First-principles data

In7GaP5Sb3 [R3m], +0.75% (0001) biaxial strain | r²SCAN | volume: 28.7 Å³/atom
Fe3ZnCd2 [P4/mmm] | r²SCAN | volume: 14.9 Å³/atom
Zn7HgSe7Te [P3m1], +1% uniaxial strain along [0001] | HSE06 | volume: 24.7 Å³/atom
magnesium pyrovanadate [P-1], +1.5% (001) biaxial strain | HSE06 | volume: 12.3 Å³/atom; vs measured: unstrained Mg2V2O7 (P-1): volume = 12.13 Å³/atom (diffraction)
Co4Pd5PtNi2 [P1], P1 site ordering, fraction of unlike pairs = 35% | r²SCAN | volume: 13.2 Å³/atom
Sc3AlGaN5 [Imm2] | r²SCAN | volume: 10.5 Å³/atom
niobium monoarsenide [I4_1md], -0.75% [110] uniaxial strain | HSEsol | volume: 16.8 Å³/atom; vs measured: unstrained NbAs (I41md): volume = 17.39 Å³/atom (diffraction)
Ba2Lu2O5 [Ima2], -0.75% (100) biaxial strain | PBEsol | volume: 17.3 Å³/atom
C10H5ClF2P2OS [P-1] | r2SCAN+D3(BJ) | volume: 13.1 Å³/atom
Au7Al3 [C2/m] | r²SCAN | volume: 17.3 Å³/atom
ZrTaVMoS8 [Pmm2] | r2SCAN+D3(BJ) | volume: 19.3 Å³/atom
K4InBrCl4 [Cm] | CHGNet 0.3.0 (machine-learned potential) | volume: 33.7 Å³/atom
In5N2P2Sb [R3m], at 2 GPa | r²SCAN | volume: 22.4 Å³/atom
Ru2TaVO8 [Imm2], +1.2% (010) biaxial strain | r²SCAN | volume: 10.7 Å³/atom
KScC2O6 [R-3] | MACE-MPA-0+D3(BJ) (machine-learned potential) | volume: 12.9 Å³/atom
Pb2Mg2SSe3 [P4mm], +1.5% (110) biaxial strain | HSE06 | volume: 25.4 Å³/atom